Simulation summary

Experiment gives SiO2 (P42/mnm) a = 4.18, c = 2.668 Å (rutile type, single crystal, single-crystal XRD). With HSE06, we obtain for stishovite (SiO2) (P42/mnm) a lattice constant a of 4.180 Å and a c of 2.662 Å. Calculations on Al$_{4}$CuEu$_{2}$Ni (Pm, no. 6) with PBEsol yield a V/N of 18.9 Å^3/atom. Calculations on NdP$_{2}$Rh$_{2}$ (P4/nmm, no. 129) with BEEF-vdW yield a DOS near E$_{F}$ (about ±0.2 eV) of 0.689 states/eV per atom, a spin polarisation in the vicinity of the Fermi level of 23.84 % and a highest spin moment of any atom of 3.062 μB. With optB86b-vdW, we obtain for BiMg$_{8}$ (I4/mmm, no. 139) (remark: doubtful: it includes the strain energy of another functional's geometry) an E$_{form}$ of -0.04 eV/atom.